DFT results

Compound & Symmetry & Case & expt. & Method & Remark & Result \\
\hline
As2 Fe1 O1 & Pmc2_1, No. 26 & - & - & rVV10 & - & largest spin moment on one atom 2.879 μB \\
C2 Sc3 & P-3m1, No. 164 & pressure: 15 GPa & - & rev-vdW-DF2 & - & volume 13 Å³ per atom \\
Al2 Ga1 N4 Sc1 & P-42m, No. 111 & uniaxial [001] strain of -4.5%, laterally clamped & - & HSE06 & - & theoretical smallest direct gap 4.774 eV \\
hexagonal ZnTe & P6_3mc, No. 186 & ε_biax = +3% in the (11-20) plane & ZnTe (P63mc): band gap 2.3 eV (nanostructure, micro-photoluminescence of single nanowires at room temperature) & HSE06 & - & theoretical smallest direct gap 1.758 eV; energy relative to the unstrained cell 14.60 meV/atom; mean in-plane stress, positive in tension 2.626 GPa \\
ScHf3N2S2 & P3m1 & - & - & r2SCAN+SOC & - & volume 14 Å³ per atom \\
Ba1 Ga3 Zn1 & I4mm, No. 107 & - & - & PBEsol & - & bulk modulus 54 GPa \\
Ga3 In1 S4 & Pm, No. 6 & - & - & PET-OMAD-S (machine-learned potential) & - & shear modulus (Hill average) 19.90 GPa; Young's modulus (Hill average) 47.96 GPa; highest zone-centre vibration of the computed cell 372.0 cm⁻¹; energy of mixing from InS and GaS in the Pnnm structure 10.72 meV/atom; Poisson's ratio (Hill average) 0.205; longitudinal speed of sound in a polycrystal 3.481 km/s \\
In3 Rh2 Sn1 & Fmm2, No. 42 & - & - & MACE-MPA-0 (machine-learned potential) & - & volume 20 Å³ per atom \\
F6 Hf1 Mg1 & C2/m, No. 12 & - & - & SevenNet-0 (machine-learned potential) & doubtful & lowest optical phonon at the zone centre (negative if imaginary) 40.59 cm⁻¹ \\
Cs1 Fr1 I6 K1 La1 & F-43m, No. 216 & - & - & HSE06 & doubtful & hole mass (harmonic mean over directions) 1.412 m_e \\
Nb3Au & Pm-3n & +3% biaxial strain in the (111) plane, other dimensions held & - & r2SCAN & - & lowest optical phonon at the zone centre (negative if imaginary) 69.00 cm⁻¹ \\
Ag2 Ca1 In1 & Fm-3m, No. 225 & pressure: 4.5 GPa & - & HSE06 & - & theoretical band gap 0.0 eV \\
Al1 Au1 Zr1 & F-43m, No. 216 & - & - & HSE06 & - & theoretical smallest direct gap 0.878 eV \\
Ca1 In2 O6 Sn1 & R3, No. 146 & ε_biax = -0.75% in the (10-10) plane & - & PBEsol & without LO-TO splitting & highest zone-center phonon frequency 600 cm⁻¹ \\
Ag1 In1 Se2 Sn1 Te2 & P1, No. 1 & - & - & PBEsol+D3(BJ) & doubtful: it includes the strain energy of another functional's geometry & energy of mixing from AgInSnTe4 and AgInSnSe4 in the I-4 structure 6.165 meV/atom \\
Ga1 Hf1 Mo1 & P4/nmm, No. 129 & - & - & PBEsol+DMFT & - & largest lasting moment of a d shell in the paramagnet 0.018 μB; largest instantaneous moment of a d shell 1.741 μB; mass enhancement of the quasiparticles 1.048 \\
LuGa2AlO6 & R-3 & - & - & WC & - & theoretical band gap 3.3 eV \\
Au2 In2 Y1 & I4/mmm, No. 139 & - & - & r2SCAN & - & volume 23 Å³ per atom \\
C1 P1 Ta4 & C2/m, No. 12 & - & - & r2SCAN & without LO-TO splitting & highest zone-center phonon frequency 591 cm⁻¹ \\
SnVSe2Te2 & P3m1 & - & - & LAK & - & density of states within about 0.2 eV of the Fermi level 0.401 states/eV per atom; spin polarisation near the Fermi level 24.97 %; largest spin moment on one atom 1.288 μB \\
Ge2 Ir1 Ni2 Pd1 & P4mm, No. 99 & - & - & PBEsol & - & bulk modulus 215 GPa \\
BaRuGa3 & I4mm & - & - & PBEsol & - & resistivity times mean free path, ρλ (in the basal plane) 19.11 10⁻¹⁶ Ω m²; resistivity times mean free path, ρλ (along c) 29.52 10⁻¹⁶ Ω m²; Poisson's ratio (Hill average) 0.310; longitudinal speed of sound in a polycrystal 3.519 km/s; transverse speed of sound in a polycrystal 1.846 km/s; elastic Debye temperature 218.6 K \\
Li2InAsS4 & I-42m & - & - & PBEsol & doubtful & long-wavelength refractive index (mean over directions) 3.478 \\
Ga1 H2 N1 & P3m1, No. 156 & - & - & HSE06+D3(BJ) & - & theoretical band gap 4.9 eV \\